Computed values

Calculations on SrCa2AlO4F [I4/mcm, #140] with a calculation of Ce³⁺'s light (PBEsol ΔSCF and a learned potential's force constants) yield a width of each of Ce³⁺'s two emission bands at 300 K of 175 meV.
Calculations on CaGd2Al4SiO12 [I41/acd] (site: Ca) with a calculation of Ce³⁺'s light (PBEsol ΔSCF and a learned potential's force constants) yield a width of each of Ce³⁺'s two emission bands at 300 K of 240 meV.
Calculations on gamma-Ca2SiO4 (site: Ca1) with a calculation of Ce³⁺'s light (r2SCAN+U ΔSCF and a learned potential's force constants) yield a width of each of Ce³⁺'s two emission bands at 300 K of 302 meV.
Calculations on the yttrium aluminum bromide YAlBr6 [P-1, #2] with a calculation of Ce³⁺'s light (r2SCAN+U ΔSCF and a learned potential's force constants) yield a width of each of Ce³⁺'s two emission bands at 300 K of 376 meV.
Calculations on Ca3Gd9Al13Si7O44N4 [C2, #5] with a calculation of Ce³⁺'s light (PBEsol ΔSCF and a learned potential's force constants) yield a width of each of Ce³⁺'s two emission bands at 300 K of 287 meV.